First-principles data

lithium potassium molybdate (KLiMoO4) (space group P1) by r²SCAN → volume per atom 19 Å3/atom
dicalcium plumbide (Ca2Pb) (space group Pnma) by r2SCAN+rVV10 → volume per atom 32 Å3/atom
ZrCuTlSe3 (space group Cmcm) by r2SCAN+rVV10 → volume per atom 23 Å3/atom
Cd2Sr3 (space group P4/mbm) by r²SCAN → volume per atom 39 Å3/atom
AuPtSc2 (space group Fm-3m) by r²SCAN → volume per atom 19 Å3/atom
NiHg3In (space group R-3m) by r²SCAN → volume per atom 22 Å3/atom
CsK3AuBi (space group Cmcm) by r²SCAN → volume per atom 40 Å3/atom
SrZn2N2 (space group P-3m1) by r²SCAN → volume per atom 13 Å3/atom
Ru2LuSi2 (space group I4/mmm) by r²SCAN → volume per atom 16 Å3/atom; vs lab value: volume = 16.06 Å³/atom (diffraction)
MnF4 (space group I-42d) by r2SCAN+U → volume per atom 22 Å3/atom
Tl2KBS3 (space group Cm) by r²SCAN → volume per atom 27 Å3/atom
Sr6Si2C (space group I4/m) by r²SCAN → volume per atom 32 Å3/atom
Ni4NaCsAs4 (space group P4/mmm) by r²SCAN → volume per atom 20 Å3/atom
Rb3BrF2 (space group P-3m1) by r²SCAN → volume per atom 28 Å3/atom
HgHCO2 (space group C2/m) by HSE06+D3 → volume per atom 15 Å3/atom
Ti2MgCN2 (space group P-3m1) by r²SCAN → volume per atom 10 Å3/atom
samarium vanadate (SmVO4) (space group Ia-3d) by r²SCAN → volume per atom 14 Å3/atom; vs lab value: SmVO4 (I41/amd): volume = 13.89 Å³/atom (diffraction)
Y3Sb5O12 (space group I-43m) by r2SCAN+rVV10 → volume per atom 15 Å3/atom
lutetium oxyselenide (Lu2O2Se) (space group P-3m1) by HSE06 → volume per atom 16 Å3/atom
Mg3Li4O (space group P-3m1) by r²SCAN → volume per atom 16 Å3/atom
RbNaI2O6 (space group R3) by r²SCAN → volume per atom 18 Å3/atom
AgSb2Se3Cl (space group C2/m) by r2SCAN+rVV10 → volume per atom 27 Å3/atom
CePtN (space group Cmcm) by r²SCAN → volume per atom 18 Å3/atom
ScSeBr (space group Pmmn) by HSE06+D3 → volume per atom 25 Å3/atom